Computed values

HfTiMo2Si4 (No. 25), under an applied pressure of 4.5 GPa / r2SCAN / volume 15.0 Å³ per atom
C10H4N4S4 (P21/c) / HSE06+D3 (remark: doubtful) / directionally averaged hole effective mass (harmonic mean) 1.279 m_e
Li2MgCdAs2 (P-4m2) / HSE06 / enthalpy of formation -0.72 eV atom⁻¹
V4TaIr5 (P4/mmm) / MACE-MPA-0 (machine-learned potential) / lowest optical phonon frequency at Γ (imaginary shown as negative) 42.34 1/cm
Ti5Nb (No. 38), uniaxial strain ∥ [001]: -2% / SevenNet-0 (machine-learned potential) (remark: doubtful) / volume 17.3 Å³ per atom
Mg3Cd2ZnS6 (No. 156) / MACE-MPA-0+D3(BJ) (machine-learned potential) / incompressibility 60 GPa
Sc2CoAs (No. 38), biaxial ε_∥ = +2.4%, (010) plane / PBEsol / volume 17.2 Å³ per atom
NaSrSnNbO6 (No. 216) / HSE06 / calculated minimum direct band gap 5.117 eV
Ge3Cl2Br4 (No. 164) / LDA (remark: doubtful) / directionally averaged hole effective mass (harmonic mean) 3.910 m_e
Na2LiCa6N3Te3 (No. 12) / PET-OMat-S (machine-learned potential) / volume 21.9 Å³ per atom
LuAlC (No. 63), lattice fixed to that of YAlC / PBEsol / density of states within about 0.2 eV of the Fermi energy 0.125 states/eV per atom
Cd2HgMg2S4Se (C2), C2 order with 61% unlike pairs / PBEsol / enthalpy of formation -0.76 eV atom⁻¹
CuInSTe (No. 160) / HSE06 / calculated VBM–CBM gap 0.00 eV
YGaF6 (No. 225) / LDA / Voigt–Reuss–Hill shear modulus 40.96 GPa / isotropic Young's modulus in the Voigt–Reuss–Hill (VRH) scheme 108.8 GPa / c11 266.6 GPa / c12 25.42 GPa / c44 15.79 GPa
AuAlTeSe (No. 99), under an applied pressure of 8 GPa / PBEsol / density of states within about 0.2 eV of the Fermi energy 0.223 states/eV per atom
Co2AgAl (No. 123), lattice fixed to that of Co2CuAl / HSE06 (remark: doubtful: it relaxed to a cell whose proportions differ from the given one's by over 8%) / density of states within about 0.2 eV of the Fermi energy 0.246 states/eV per atom / near-E_F spin polarization -0.84 % / max. atomic spin moment m_s 1.832 μB
LiHfPtGa (F-43m) / TASK / electron effective mass m* 2.13 m_e
Cd4ZnSeTe4 (I-4m2) / PBEsol / electron effective mass m* 0.06 m_e
Mo6Al7 (R-3m) / r2SCAN+D3(BJ) / density of states within about 0.4 eV of the Fermi energy 0.524 states/eV per atom
Fe3Pd (Immm) / PBEsol / enthalpy of formation 0.08 eV atom⁻¹
MgAu5Sn (P4/mmm) / PBEsol (remark: without LO-TO splitting) / ω_max(Γ) 229 1/cm
Mg2Cd5ZnO8 (No. 99) / rev-vdW-DF2 / D_calc 5.972 g/cc / average nearest-neighbour interatomic distance 2.156 Å / lattice constant a 4.089 Å / lattice parameter c 13.37 Å / ⟨d_NN⟩ (Cd site, 4-fold coordination) 2.230 Å
PrRhNiSnSb (No. 129) / PET-OMat-S (machine-learned potential) / volume 20.6 Å³ per atom
NaGaBi (No. 12) / PBEsol (remark: doubtful) / lattice constant a 10.62 Å / lattice parameter c 7.221 Å
HfPd6Al (No. 38) / HSE06 (remark: doubtful: it includes the strain energy of another functional's geometry) / ΔE vs. P4/mmm order 10.23 meV per atom
Sc2Pd9Ga (P4/mmm) / PBEsol (remark: without LO-TO splitting) / ω_max(Γ) 223 1/cm
SrCuSeF (P4/nmm), +0.75% biaxial strain in the (001) plane / r2SCAN / lattice constant a 4.084 Å / lattice parameter c 8.773 Å / D_calc 5.653 g/cc / average nearest-neighbour interatomic distance 2.501 Å / minimum first-shell coordination distance d_min of Cu 2.518 Å / maximum first-shell bond length around copper 2.518 Å; vs expt.: unstrained SrCuSeF (P4/nmm): a = 4.063, c = 8.842 Å (diffraction)
RhSb2 (No. 14) / CAM-B3LYP / calculated minimum direct band gap 2.449 eV
BeZnSe2 (No. 8) / HSE06 / ΔE vs. Cm order 26.63 meV per atom
Ba3In2As2P2 (No. 8), biaxial ε_∥ = +0.75%, (001) plane / HSE06 / maximum first-shell bond length around barium 3.810 Å
Mg2Ge2As3P (C2) / r2SCAN / enthalpy of formation -0.37 eV atom⁻¹
2H-WTe2 (P63/mmc), at 4 GPa / r2SCAN+rVV10 (remark: doubtful) / directionally averaged hole effective mass (harmonic mean) 1.073 m_e